First-principles data

AlGa$_4$AsSb$_4$ (Cm) by DFT (LDA) -> theoretical band gap 0.00 eV
SnAu$_4$Y (P4/mmm) by r2SCAN+SOC -> theoretical band gap 0.00 eV
RbSbF$_3$Br (P$\bar{1}$) by HISS -> theoretical band gap 5.25 eV
Hf2TiMoN2 (Amm2), (010) surface, 14.9 Å film by r2SCAN+D3(BJ)-ATM+SOC -> theoretical band gap 0.00 eV
Ti$_6$C$_2$N (P4$_2$/mnm), (100) facet, film thickness 9.9 Å by MS-PBEl -> theoretical band gap 0.00 eV
Co$_3$TaTi$_2$ (Imma) by DFT-r2SCAN -> theoretical band gap 0.00 eV
W$_8$V (I4/mmm), (110) facet, film thickness 19.9 Å by BEEF-vdW -> theoretical band gap 0.00 eV
Pd5Ni (P4/mmm) by HISS -> theoretical band gap 0.00 eV
Ag$_2$CaS$_2$ (P$\bar{3}$m1) by HISS -> theoretical band gap 2.35 eV
AuLa, (001)-cut slab, approx. thickness 9 Å, Si instead of the outermost Au by DFT-r2SCAN -> theoretical band gap 0.00 eV
NiCaSi$_2$, (11$\bar{2}$0)-cut slab, slab thickness of about 8 Å, surface indexed in the ordered cell by SG4 -> theoretical band gap 0.00 eV
Cu$_2$Au$_5$ (C2/c) by DFT-PBEsol -> theoretical band gap 0.00 eV
Ir$_2$SrAs$_2$ (I4/mmm), (100) facet, film thickness 4.0 Å by DFT (LDA) -> theoretical band gap 0.00 eV
ScGaAl2O6 (P-3m1), (10-10) surface, 5.4 Å film by DFT-HSE06 -> theoretical band gap 3.87 eV
diindium trisulfide (Cmc2$_1$) by HSE06+D3 -> theoretical band gap 2.38 eV; vs measured: In2S3 (β, I41/amd): band gap = 2.0 eV (direct)
GaZn$_2$CuY$_4$ (R$\bar{3}$m), (11$\bar{2}$0) facet, film thickness 12.4 Å by r2SCAN+SOC -> theoretical band gap 0.00 eV
Ba3CaCo2Na2N2 (Fmmm) by DFT-HSE06 -> theoretical band gap 0.00 eV
Heusler YAu2In (Fm-3m), (110) surface, 7.3 Å film by DFT-r2SCAN -> theoretical band gap 0.00 eV
MgSi$_2$O$_5$ (Cmcm) by DFT-HSE06 -> theoretical band gap 6.27 eV
BeAg2SiSe4 (I-4) by evGW0@r2SCAN -> theoretical band gap 2.63 eV
Sn$_4$PdNi$_7$Hf$_4$ (P$\bar{4}$3m) by DFT-HSE06 -> theoretical band gap 0.00 eV
In$_3$Pt$_2$Ca$_3$ (P$\bar{6}$2m), (10$\bar{1}$0) facet, film thickness 12.7 Å by HSEsol -> theoretical band gap 0.00 eV
SiGe (P$\bar{6}$m2) by HSE06@PBE -> theoretical band gap 0.88 eV; vs measured: Si0.5Ge0.5 (alloy, amorphous): optical gap = 1.45 eV (film, hydrogenated a-Si,Ge:H, about 50 at.% Ge, glow discharge, Tauc plot)
In$_3$Mg$_2$Ca$_3$ (Immm), (010) facet, film thickness 12.3 Å by DFT (LDA) -> theoretical band gap 0.00 eV
RhBa$_2$ (P$\bar{3}$m1), (11$\bar{2}$0) facet, film thickness 4.4 Å by DFT-HSE06 -> theoretical band gap 0.00 eV
Ga$_2$PAs (Pca2$_1$), (100) facet, film thickness 10.2 Å by DFT-HSE06 -> theoretical band gap 1.51 eV; vs measured: bulk Ga2PAs (alloy, F-43m): band gap = 2.0 eV (300 K)
K4OBr2 (I4/mmm), (100) surface, 7.7 Å film by HSEsol+SOC -> theoretical band gap 2.00 eV
Cu$_2$Ni$_3$Co (P3m1), (11$\bar{2}$0) facet, film thickness 4.9 Å by DFT-HSE06 -> theoretical band gap 0.00 eV
Ni$_5$Si, (010)-cut slab, approx. thickness 11 Å, Pt instead of the outermost Ni by DFT (LDA) -> theoretical band gap 0.00 eV
NbIr, (001) film, about 10 Å thick, with Ta for the outermost Nb by DFT-HSE06 -> theoretical band gap 0.00 eV
In$_2$CaTe$_4$ (I422) by WC -> theoretical band gap 0.70 eV
SnMnSe$_4$ (C2/m) by PBEsol+SOC -> theoretical band gap 0.00 eV